DFT results

compound	space group	system	measured	method	remark	result
Ge₃Si₃N₈	Cc	+2% biaxial strain in the (010) plane	-	PET-OMAD-S+D3(BJ) (machine-learned potential)	-	energy relative to the unstrained cell 10.63 meV/atom; mean in-plane stress, positive in tension 7.373 GPa
CaMg₄Y	P6̄m2	-0.8% biaxial strain in the (0001) plane	-	PBE	-	density of states within about 0.4 eV of the Fermi level 0.826 states/eV per atom
rock salt cesium chloride	-	-	volume 43.24 Å³/atom (diffraction)	PBEsol+D3(BJ)	-	volume 38.9 Å³/atom
Ge₃SiO₈	P2	-2.25% biaxial strain in the (100) plane	-	PET-OMAD-S (machine-learned potential)	-	energy relative to the unstrained cell 14.25 meV/atom; mean in-plane stress, positive in tension -11.74 GPa
AuCuCd₂Pb₂	F222	+3% uniaxial strain along [001]	-	PBE	-	density of states within about 0.2 eV of the Fermi level 0.361 states/eV per atom; energy relative to the unstrained cell 2.196 meV/atom
magnesium chromate (MgCrO₄)	I4₁/amd	-	-	HSE06	-	calculated band gap 3.29 eV
IrNi₃SiGe₃	Pm	-	-	MACE-MPA-0 (machine-learned potential)	without LO-TO splitting	highest zone-center phonon frequency 307 cm-1
neodymium orthoferrite (NdFeO₃)	Pm3̄m	-	-	PBE	not the ground state	net magnetic moment 1.21 μB/atom
HfWO4	Cmmm	-1.5% biaxial strain in the (001) plane	-	r2SCAN	-	lattice constant a 6.665 Å; lattice constant b 6.823 Å; lattice constant c 3.114 Å; density 9.997 g/cm³; mean distance to the nearest neighbour 2.017 Å; shortest distance from W to its first shell of neighbours 1.980 Å
MnPd2Sb	Fm-3m	on the lattice of MnCo2Sb	unstrained MnPd2Sb (phase not stated): saturation moment per atom 1.1 μB	LDA	-	net magnetic moment 0.92 μB/atom
gallium nitride (GaN)	-	+0.8% biaxial strain in the (11-20) plane	unstrained GaN (P63mc): volume 11.52 Å³/atom (diffraction)	Stillinger-Weber (force field)	-	volume 11.6 Å³/atom
HgZnSeTe	R3m	-	-	PBE	-	density 6.554 g/cm³; mean distance to the nearest neighbour 2.585 Å; lattice constant a 4.398 Å; lattice constant c 21.45 Å; mean distance from the Hg site to its 4 nearest neighbours 2.750 Å